DFT results

Crystal  Symmetry  Functional  Remark  Longitudinal speed of sound in a polycrystal [km/s]  Transverse speed of sound in a polycrystal [km/s]  Elastic Debye temperature [K]  expt.
Si3As4  No. 215  PET-OMAD-S (machine-learned potential)  -  5.195  3.091  368.6  -
galena (PbS)  Fm-3m  rev-vdW-DF2  -  3.582  2.045  223.4  longitudinal speed of sound 3450 m/s, or 3.45 km/s (300 K, ultrasonic pulse-echo), transverse speed of sound 2.049 km/s (295 K, Voigt-Reuss-Hill average of measured elastic constants), Debye temperature 228 K
ordered In0.75Ga0.25Sb0.25P0.75  No. 160  PET-OMat-S (machine-learned potential)  -  4.395  2.464  271.2  -
ordered SrSe0.25S0.75  No. 221  r2SCAN+D3(BJ)  -  5.043  2.997  325.3  -
Ag  -  EAM (force field)  -  3.706  1.688  219.8  longitudinal speed of sound 3650 m/s (298 K), transverse speed of sound 1590 m/s, or 1.59 km/s (from measured elastic properties), Debye temperature 220 K (approximate, rounded value)
Li4Zn4As3P  P-43m  PBE  -  5.093  3.128  397.8  -
SnSi2Ge3  Cmc21  PBEsol  -  5.340  3.166  365.4  -
C  No. 227  Tersoff (force field)  -  18.53  12.75  2317  longitudinal speed of sound 18 km/s (diamond, average value), transverse speed of sound 12.35 km/s (295 K, Voigt-Reuss-Hill average of measured elastic constants), Debye temperature 2230 K (diamond, limit as T approaches 0 K)
Ge7C  No. 215  MACE-MPA-0 (machine-learned potential)  -  4.645  2.313  285.0  -
ordered In0.25Ga0.5Al0.25P0.75Sb0.25  No. 6  MACE-MPA-0+D3(BJ) (machine-learned potential)  -  5.011  2.568  299.6  -
Ga5P2As3  Imm2  PBEsol  -  5.315  3.106  368.2  -
zinc-blende SiGe  F-43m  SevenNet-l3i5 (machine-learned potential)  -  5.881  3.228  383.1  -
zinc blende CdSe  No. 216  PET-MAD-S 1.6 (machine-learned potential)  -  3.520  1.661  181.4  CdSe (P63mc): longitudinal speed of sound 3.63 km/s, transverse speed of sound 1.59 km/s, Debye temperature 181 K
In6SbAs2P3  No. 157  WC  -  4.236  2.257  246.9  -
CdNa6Cl8  No. 225  PBEsol+D3(BJ)  -  4.126  2.354  277.3  -
GaAs  -  PBEsol  -  4.892  2.855  333.2  longitudinal speed of sound 5.2 km/s (293 K), transverse speed of sound 3.35 km/s (single crystal, 300 K, piezoelectrically active shear mode), Debye temperature 350 K
ZrOS  No. 198  MACE-MPA-0 (machine-learned potential)  -  6.518  3.243  433.1  -
zinc blende CdO  -  PBE  -  4.313  1.694  222.0  CdO (Fm-3m): Debye temperature 450 K
HgTe  F-43m  MACE-MPA-0 (machine-learned potential)  -  2.796  1.406  140.8  longitudinal speed of sound 2.76 km/s (298 K), Debye temperature 142 K (sphalerite, 0 K)
ordered In0.25Ga0.75Sb  No. 215  PET-OMat-S+D3(BJ) (machine-learned potential)  -  3.795  2.115  224.9  -
AuCoMn2  No. 123  PBEsol  not the ground state  4.691  2.344  328.8  -
spinel In2CdO4  No. 227  PBE  -  5.287  2.584  354.3  -
InSb  -  PBE  doubtful: the k-mesh, or the interpolation on it, may be too coarse  3.328  1.768  176.6  longitudinal speed of sound 3.4 km/s, transverse speed of sound 1.91 km/s (293 K), Debye temperature 203 K (referred to 0 K)
InGaAl4P6  C222  GFN1-xTB (tight binding)  -  6.279  3.418  403.0  -
Sn2SiGe3  Cmc21  PET-MAD-S 1.6 (machine-learned potential)  -  4.572  2.688  299.1  -
Ge  -  rSCAN  -  5.274  3.234  373.8  longitudinal speed of sound 5400 m/s, transverse speed of sound 3.1 km/s (293 K), Debye temperature 373 K (compiled low-temperature limit)
NiPdCo  No. 156  PBE  -  5.448  2.872  410.9  -
SiGe5N8  R-3m  MACE-MPA-0 (machine-learned potential)  -  8.342  5.154  788.4  -
ReCrO4  No. 215  PBEsol  -  4.080  1.518  215.8  -
CsKMg2F6  Fm-3m  vdW-DF-C09  -  6.045  3.579  490.6  -
ordered Mg0.75Cd0.25O  No. 215  PBE+D3(BJ)  -  6.415  3.026  431.9  -
Li5NaCl4Br2  No. 12  PBEsol  -  4.570  2.674  333.7  -